Computed values

r2SCAN run on Sr-Ag-Al compound Sr2Ag12Al5 [R-3m] finished: heat of formation = -0.18 eV atom⁻¹
r2SCAN run on CsCl-type MgY finished: heat of formation = -0.12 eV atom⁻¹; vs experimental value: formation enthalpy = -25.2 kJ/mol, or -0.1306 eV/atom (powder)
r2SCAN run on barium tin oxide Ba2Sn3O8 [C2/m] finished: heat of formation = -2.28 eV atom⁻¹
r2SCAN run on zinc indium aluminum oxide ZnInAlO4 [Cmcm] finished: heat of formation = -2.26 eV atom⁻¹
r2SCAN+rVV10 run on silver aluminum tin selenide AgAlSnSe4 [I-4] finished: heat of formation = -0.58 eV atom⁻¹
r2SCAN+rVV10 run on Bi4O4Se3 [Cm] finished: heat of formation = -0.96 eV atom⁻¹
r2SCAN+rVV10 run on InAsSe [Pnma] finished: heat of formation = -0.41 eV atom⁻¹
r2SCAN+rVV10 run on Pd4Au3Ga [I4/mmm] finished: heat of formation = -0.30 eV atom⁻¹
r2SCAN run on calcium yttrium beryllium oxide CaY2BeO5 [Pnma] finished: heat of formation = -3.43 eV atom⁻¹
r2SCAN+rVV10 run on lead zirconium oxide PbZrO4 [Cmmm] finished: heat of formation = -2.37 eV atom⁻¹
r2SCAN run on Ce2PSe [I4_1/amd] finished: heat of formation = -2.01 eV atom⁻¹
r2SCAN run on aluminum ruthenium oxide AlRuO4 [P2_1/c] finished: heat of formation = -1.98 eV atom⁻¹
HSE06 run on magnesium bismuth antimonide Mg3BiSb [P2_1/m] finished: heat of formation = -0.40 eV atom⁻¹
r2SCAN run on MgHg [Pm-3m] finished: heat of formation = -0.23 eV atom⁻¹; vs experimental value: formation enthalpy = -56.3 kJ/mol for MgHg (298 K, Knudsen effusion mass spectrometry)
r2SCAN run on Th-Pd compound ThPd [Pnma] finished: heat of formation = -0.77 eV atom⁻¹
r2SCAN+rVV10 run on niobium selenide Nb5Se8 [C2/m] finished: heat of formation = -1.02 eV atom⁻¹